Calculated properties

Calculations on the gold bismuth gallium oxide Au2BiGaO4 (space group P-3m1) with GW (G0W0 from PBE) yield a calculated E_g (direct) of 1.759 eV.
Calculations on AlB5N6 (space group P-62m) (uniaxial strain ε = +1.5% along [1-100]) with HSE06@PBE yield a calculated E_g (direct) of 5.204 eV.
With HSE06, we obtain for the sodium yttrium gold iodide Na2YAuI6 (space group Fm-3m) a calculated E_g (direct) of 2.678 eV.
With vdW-DF, we obtain for the indium aluminum oxide InAl3O6 (space group R3) a calculated E_g (direct) of 3.991 eV.
Calculations on Zn5Se4Te (space group I-4m2) (+2% equibiaxial strain in (100), other strain components zero) with PBE yield a calculated E_g (direct) of 0.678 eV.
Calculations on HfGe3O8 (space group Cm) with r2SCAN yield a calculated E_g (direct) of 2.845 eV.
With PBEsol, we obtain for GeHf2N4 (space group Pm) a calculated E_g (direct) of 1.474 eV.
With HSE06@PBE, we obtain for an ultrathin sheet of Ba2SnGeSe4 (in the unit cell of Ba2SnGeS4) a calculated E_g (direct) of 0.311 eV.
Calculations on Ge4SSe2Te (space group Pm) with rVV10 yield a calculated E_g (direct) of 0.735 eV.
With PBEsol, we obtain for Zn8S5Se3 (space group P3m1) (+1% uniaxial strain along [1-100]) a calculated E_g (direct) of 1.367 eV.
Calculations on the cadmium mercury selenide CdHg5Se6 (space group C2) with LDA (remark: doubtful: it relaxed to a cell whose proportions differ from the given one's by over 8%) yield a calculated E_g (direct) of 0.472 eV.
Calculations on an ultrathin sheet of hafnium(IV) oxide with HSE06 yield a calculated E_g (direct) of 6.740 eV.
Calculations on Pb3ZrTi2O9 (space group Pmm2) (+3% biaxial strain in the (010) plane) with LDA yield a calculated E_g (direct) of 2.213 eV.
With vdW-DF-cx, we obtain for WMo3Te8 (space group P-6m2) a calculated E_g (direct) of 0.959 eV.
Calculations on hafnium(IV) silicate (space group Cmmm) (-1% biaxial strain parallel to (001)) with PBE0@PBE yield a calculated E_g (direct) of 4.510 eV.
When CsGeI3 (R3m) is measured, the band gap is 1.63 eV. Calculations on rhombohedral cesium triiodogermanate with GW (G0W0 from PBE) yield a calculated E_g (direct) of 0.750 eV.